Simulation summary

crystal & space group & case & theory & remark & result & experiment \\
\hline
CaZnF4 & Cmmm & (010) surface, 7.1 Å film & GGA-PBEsol & - & surface energy γ 0.44 J/m2 & - \\
ordered Cd$_{0.5}$Hg$_{0.5}$Se & P3m1, trigonal & (11$\bar{2}$0) slab, 8.7 Å film & GGA-PBEsol & - & ionization potential (IP) 5.63 eV & - \\
Al$_{6}$As$_{4}$SbP & C222, orthorhombic & - & LDA & - & E$_{f}$ -0.45 eV/atom & - \\
potassium gold(III) chloride & I4/mcm, tetragonal & - & PET-OMAD-S+D3(BJ) (machine-learned potential) & - & E$_{f}$ -0.99 eV/atom & KAuCl4 (P21/c): formation enthalpy = -609 kJ/mol, or -1.052 eV/atom (isoperibol solution calorimetry) \\
iron hemiboride & I4/mcm, tetragonal & (101) slab, 6.4 Å film & GGA-PBE & doubtful: it includes the strain energy of another functional's geometry & surface energy γ 2.61 J/m2 & - \\
PdPb$_{2}$ & I4/mcm, tetragonal & (101) slab, 4.5 Å film & GGA-PBE & - & ⟨d$_{NN}$⟩ 2.822 Å; distance between the top and bottom atomic planes of the slab 3.111 Å; shortest interatomic distance 2.805 Å & - \\
ordered In$_{1.5}$Ga$_{0.5}$O$_{3}$ & R3, rhombohedral & - & LDA & - & theoretical largest spacing between adjacent energy levels near the Fermi level 1.530 eV; theoretical energy separation between the highest filled and lowest empty states 1.530 eV & - \\
Mn3Co3Pt2 & P4mm & Au substituting for Pt (next to 8 Co and 4 Mn), 25% Au & GGA-PBE & not the ground state & density of states within about 0.4 eV of the Fermi energy 1.038 states/eV per atom; spin polarization ratio near the Fermi energy -37.52 %; total spin moment m$_{s}$ of the cell 33.38 Bohr magnetons; maximum local spin moment 3.560 Bohr magnetons & - \\
Cs2PtI6 & Fm-3m & (111) surface, 6.5 Å film & GGA-PBEsol & - & ionization potential (IP) 5.45 eV & - \\
Al$_{2}$CS & R3m, rhombohedral & point defect $\mathrm{P_{S}}$, 14.3% P & MS2 & - & density of states within about 0.4 eV of the Fermi energy 0.154 states/eV per atom & - \\
NbCoSn & I$\bar{4}$m2, tetragonal & point defect $\mathrm{V_{Co}}$[0], under -1.5% of biaxial strain in the (001) plane, 24-atom cell, from the pure elements & GGA-PBEsol & - & defect formation enthalpy ΔH$_{f}$ 2.88 eV & - \\
PtBi2 & I4/mmm & - & GGA-PBE & - & C$_{13}$ 36.85 GPa; C$_{33}$ 58.01 GPa; C$_{44}$ 15.06 GPa; polycrystalline Poisson's ratio ν (Hill average) 0.372; v$_{L}$ (polycrystal) 2.307 km/s; isotropic aggregate V$_{S}$ 1.043 km/s & - \\
ordered Mg$_{0.75}$Cd$_{0.25}$ & Pm$\bar{3}$m, cubic & - & r²SCAN & - & density of states within about 0.2 eV of the Fermi energy 0.361 states/eV per atom; mean magnitude of the group velocity on the Fermi surface 10.96 10⁵ m/s & - \\
PtAgCuZn & Pmm2, orthorhombic & (110) slab, 6.7 Å film & optB88-vdW & doubtful: it includes the strain energy of another functional's geometry & surface energy γ 1.14 J/m2 & - \\
Nb2WMo2 & R-3m & (0001) surface, 4.6 Å film & optB86b-vdW & - & vacuum work function 3.81 eV & - \\
Fe3Ni3O8 & R-3m & - & GGA-PBEsol & doubtful & theoretical band gap E$_{g}$ 0.00 eV & - \\
HfVTe$_{4}$ & P2/m, monoclinic & - & LDA & doubtful: it includes the strain energy of another functional's geometry & E$_{f}$ -0.53 eV/atom & - \\
Hf$_{2}$PtNiSn$_{2}$ & R3m, rhombohedral & (11$\bar{2}$0) slab, 6.6 Å film & GGA-PBEsol & - & vacuum work function 4.46 eV & - \\
MgCd$_{2}$ZnO$_{4}$ & Pm, monoclinic & point defect $\mathrm{O_{i}}$[0], 32-atom cell, from the pure elements & GGA-PBE & doubtful: it includes the strain energy of another functional's geometry & defect formation enthalpy ΔH$_{f}$ 1.60 eV & - \\
Hf2TiN3 & P-3m1 & neutral Ti vacancy, 48-atom cell & GGA-PBE & - & mean radial displacement of the defect's first coordination shell (positive outward) 0.083 Å; displacement d$_{max}$ of the most displaced host atom 0.111 Å & - \\
TaVH & Cm, monoclinic & (010) slab, 6.4 Å film & GGA-PBEsol & - & distance between the top and bottom atomic planes of the slab 5.411 Å; shortest interatomic distance 1.744 Å & - \\
ScInO$_{3}$ & R$\bar{3}$, rhombohedral & - & RPBE & - & directional harmonic mean hole mass ⟨1/m$_{h}$*⟩⁻¹ 1.895 m0 & - \\
tetragonal Pt$_{3}$Al & P4/mbm, tetragonal & point defect $\mathrm{V_{Pt}}$[0] (site 2 of 3), 32-atom cell, Pt-rich & MACE-MPA-0 (machine-learned potential) & - & defect formation enthalpy ΔH$_{f}$ 1.51 eV & - \\
rock salt indium mononitride & - & (001) slab, 11.6 Å film & GGA-PBEsol & doubtful & density of states within about 0.2 eV of the Fermi energy 0.071 states/eV per atom & - \\